crystal, space group, case, method, remark, result, measured
Au2Tl2I3Br5, P1, (001) plane strained biaxially by +3%, SCAN+rVV10, -, calculated electronic band gap 0.78 eV, -
Sb3Ga2As5, R3m, -, DFT-LDA, -, calculated electronic band gap 0.00 eV, -
NbW2S4Te2, Cm, -, r2SCAN+rVV10, -, "near-Fermi-level density of states (DOS, window half-width ≈ 0.2 eV) 0.353 states/eV per atom", -
MgCo3Al2, P4/mmm, -, r²SCAN, -, V/N 11.9 Å³ per atom, -
InPd2Cu, Fm-3m, -, WC, -, calculated electronic band gap 0.00 eV, -
YNi2P2, P-3m1, on the lattice of ScNi2P2, M06-SX, -, "near-Fermi-level density of states (DOS, window half-width ≈ 0.2 eV) 0.339 states/eV per atom", -
Sc3C2, R-3m, cell parameters taken from Sc3N2, SCAN, -, "near-Fermi-level density of states (DOS, window half-width ≈ 0.2 eV) 0.429 states/eV per atom", -
NbAsS, Immm, "+3% strain along the [001] axis, no transverse cell relaxation", GGA-PBEsol, -, "near-Fermi-level density of states (DOS, window half-width ≈ 0.2 eV) 0.763 states/eV per atom; strain energy Es 10.09 meV/atom; σ_uniaxial (tensile > 0) 6.108 GPa", -
MnMg3Se4, P-42m, -, GGA-PBEsol, -, calculated electronic band gap 1.92 eV, -
Al6SbAs5, Cm, cell parameters taken from Ga6SbAs5, TASK, -, calculated minimum vertical band gap 0.660 eV, -
Li2SrPbP2, P-3m1, -, r²SCAN, -, directional harmonic mean hole mass ⟨1/mh*⟩⁻¹ 0.233 mₑ; median optical transition energy E_med 2.816 eV, -
Rb2TlPO4, Imm2, cell parameters taken from K2TlPO4, GW (G0W0@r2SCAN), -, calculated electronic band gap 5.89 eV, -
FrRb2Ag3Sb2, R-3m, -, r²SCAN, -, directional harmonic mean hole mass ⟨1/mh*⟩⁻¹ 0.641 mₑ, -
Nb3CrC4, Pm-3m, -, DFT-LDA, -, V/N 10.4 Å³ per atom, -
TiAuAl, P-62m, -, MS-PBEl, -, "near-Fermi-level density of states (DOS, window half-width ≈ 0.2 eV) 0.859 states/eV per atom", -
NaGeH, P21/m, -, AM05, -, lowest optical phonon frequency at Γ (imaginary shown as negative) 109.5 1/cm, -
IrRuPt2O8, Immm, -, SevenNet-l3i5 (machine-learned potential), -, bulk elastic modulus 242 GPa, -
Zn5Cu4, I4/mmm, -, SevenNet-l3i5 (machine-learned potential), doubtful: it relaxed to a cell whose proportions differ from the given one's by over 8%; without LO-TO splitting, ω_max(Γ) 194 1/cm, -
LuSb2O4Cl, P4/mmm, -, r2SCAN+D3(BJ), -, "lowest optical phonon frequency at Γ (imaginary shown as negative) 75.09 1/cm; relative permittivity εr (electronic contribution, averaged over directions) 5.560; directionally averaged long-wavelength refractive index 2.358", -
La2HfZrN2O4, C2, -, r2SCAN+D3(BJ), -, total (electronic + ionic) dielectric constant 43.4, -
Ti4CoAg, P4/mmm, -, EAM (force field), doubtful: it relaxed to a cell whose proportions differ from the given one's by over 8%, bulk elastic modulus 108 GPa, -
cotunnite (PbCl2), Pnma, -, TASK, -, calculated minimum vertical band gap 5.523 eV, "band gap 4.86 eV (probably a direct gap, at an unstated temperature, from optical spectra, on microcrystals embedded in NaCl)"
CuInAl3GaO8, R3m, "(0001) plane strained biaxially by -1.5%, remaining dimensions unchanged", r²SCAN, -, lowest optical phonon frequency at Γ (imaginary shown as negative) 96.51 1/cm, -
Ti3Zn2Ga, P4/mmm, -, HSEsol, -, V/N 14.9 Å³ per atom, -
Rb3NaLiI5, Imm2, -, HSE, -, maximum zone-centre vibrational frequency of the computational cell 270.6 1/cm; Rb3Li2I5–Rb3Na2I5 mixing energy (Immm endmembers as reference) 5.978 meV/atom, -
RbAuS, P-6m2, -, GGA-PBEsol, without LO-TO splitting, ω_max(Γ) 134 1/cm, -
MgGdPtGe2, I-4m2, -, r²SCAN, -, magnetic moment 1.41 μ_B/atom, -
anti-ThCr2Si2-type La2BiO2, -, (001) plane strained biaxially by +0.8%, GGA-PBEsol, -, calculated electronic band gap 0.00 eV, -
Ag2CuSiTe4, I-42m, +1% uniaxial strain along [001], PET-OMAD-S (machine-learned potential), without LO-TO splitting, ω_max(Γ) 325 1/cm, -
GaAl3Sb4, R3m, -, GGA-PBEsol, -, calculated minimum vertical band gap 0.579 eV, -
BaCd2P2, P-3m1, -, DSH, -, calculated electronic band gap 1.35 eV, "band gap 1.46 eV (powder, photoluminescence)"
AgSeO3, P21/m, -, MACE-MPA-0 (machine-learned potential), -, lowest optical phonon frequency at Γ (imaginary shown as negative) -171.6 1/cm, -